Computed values

* C14H16Cl2N2O6 (P-1), -2.4% biaxial strain in the (100) plane: r2SCAN+D3(BJ) volume 9.1 Å³/atom; vs experiment: unstrained C14H16Cl2N2O6 (P-1): volume = 9.91 Å³/atom (180 K, diffraction)